Simulation summary

We ran HSE06 hybrid DFT on tetragonal In2TaTi3 (space group P4/mmm, No. 123) (pressurized to 2.5 GPa) and found that its lowest optical phonon at the zone centre (negative if imaginary) is 99.01 cm⁻¹.
We ran PET-OMat-S (machine-learned potential) on Ga3AlSb3N (space group Pmm2) and found that its energy of formation is -0.07 eV/atom.
When MnP-type WP is calculated with HSE06 hybrid DFT, the lowest optical phonon at the zone centre (negative if imaginary) is 127.4 cm⁻¹.
We ran r2SCAN meta-GGA on rhombohedral Pb3HgSe3Te (space group R3m, No. 160) (pressurized to 2 GPa) and found that its lowest optical phonon at the zone centre (negative if imaginary) is 25.05 cm⁻¹.
When monoclinic Mo2NbHfN4 (space group P2/m, No. 10) (with the lattice vectors of HfZrMo2N4) is calculated with GGA-PBEsol, the mean distance to the nearest neighbour is 2.210 Å and the mean distance from the Nb site to its 6 nearest neighbours is 2.233 Å.
We ran HSE06@PBE on tetragonal BeLiAs (space group P4/nmm, No. 129) (+3% isotropic strain within the (100) plane) and found that its theoretical smallest direct gap is 1.728 eV.
When tetragonal Sn8Co3Fe (space group P422, No. 89) is calculated with GGA-PBEsol, the bulk modulus is 120 GPa.
When rhombohedral WTe3Se8 (space group R-3m, No. 166) (pressurized to 2 GPa) is calculated with r²SCAN+rVV10, the lowest optical phonon at the zone centre (negative if imaginary) is 51.05 cm⁻¹.
We ran GFN1-xTB (tight binding) on GaAl4P2As3 (space group I-4m2) (-1.5% uniaxial strain along [110]) and found that its volume is 21.7 Å³/atom.
When tetragonal Ga4Re3MnSi4 (space group I4mm, No. 107) (+3% [110] uniaxial strain) is calculated with GGA-PBEsol (remark: without LO-TO splitting), the top optical phonon is 440 cm-1.
When Ca2FeO2F2 (space group I4/mmm) is calculated with HSE03, the largest spin moment on one atom is 3.529 μB.
We ran r2SCAN meta-GGA on rhombohedral Zn3HgMgS5 (space group R3m, No. 160) (with the lattice vectors of CdHgZn3S5) and found that its lowest optical phonon at the zone centre (negative if imaginary) is 27.87 cm⁻¹, its mean electronic relative permittivity is 5.587 and its long-wavelength refractive index (mean over directions) is 2.364.
We ran rVV10 on PdNO2F6 (space group Cmmm) (at 1.5 GPa) and found that its volume is 12.1 Å³/atom.
When Zr2Te (space group P63/mmc) is calculated with optPBE-vdW, the volume is 24.8 Å³/atom.
We ran GGA-PBEsol on rhombohedral ZnMgLi2H6 (space group R3, No. 146) (pressurized to 12 GPa) and found that its volume is 7.2 Å³/atom.
We ran r2SCAN meta-GGA on cubic perovskite FeSrO3 (space group Pm-3m, No. 221) (+1.5% isotropic strain within the (110) plane) and found that its net moment is 0.79 μB/atom. When unstrained FeSrO3 (Pm-3m) is measured, the saturation moment per atom is 0.7 μB (in a saturating field, 4 K, pulsed-field magnetization along [111]).